DFT results

Mn2Pd4InSb in R-3m | PBEsol+DMFT | largest lasting moment of a d shell in the paramagnet 4.005 μB | largest instantaneous moment of a d shell 4.080 μB
InHf4C2Sb in #187 | rMS-RPBEl | reflectance at 589 nm 49.31 % | refractive index at 589 nm 2.855 | extinction coefficient at 589 nm 2.769 | refractive index at 193 nm 1.740 | extinction coefficient at 193 nm 2.327
C4H16B5NO11 in #1, (001) plane strained biaxially by -1.5% | r2SCAN+rVV10 | volume 8.9 Å³/atom; vs experimental value: unstrained C4H16B5NO11 (P1): volume 9.50 Å³/atom (120 K, diffraction)
hexagonal Gd2O3 in P-3m1, +1% biaxial strain in the (10-10) plane | HSE06+BSE (remark: doubtful: the k-points may have missed a band edge, or a crossing of bands) | energy of the lowest bright exciton 5.279 eV | refractive index at 589 nm with excitons 2.093; vs experimental value: unstrained Gd2O3 (Ia-3): refractive index 1.88
Cs2KInF4 in Cm | r2SCAN meta-GGA | elastic Debye temperature 140.3 K
VCoGe2 in P4/nmm, -1% biaxial strain in the (001) plane | HSE06 hybrid DFT | calculated band gap 0.00 eV
CdI2-type SiS2 in P-3m1, at 8 GPa | rev-vdW-DF2 | mean electron mass 0.31 m_e
YS2 in #12 | MACE-MPA-0 (machine-learned potential) | volume 23.4 Å³/atom
Be3HgS3Se in #25 | HSE06 hybrid DFT | calculated smallest direct gap 2.879 eV
Al2CdTe4 in #111 | DFT-LDA | lowest optical phonon at the zone centre (negative if imaginary) 49.59 cm⁻¹ | mean electronic relative permittivity 8.620 | long-wavelength refractive index (mean over directions) 2.936
FeCs2BrF6 in #139, -1.2% uniaxial strain parallel to [110] | DFT (PBEsol) | calculated band gap 0.17 eV
TaAlSr2O6 in #123, P4/mmm (form 2) before relaxation | DFT-LDA (remark: doubtful: it includes the strain energy of another functional's geometry) | energy relative to the P4/mmm (form 1) structure 9.91 meV/atom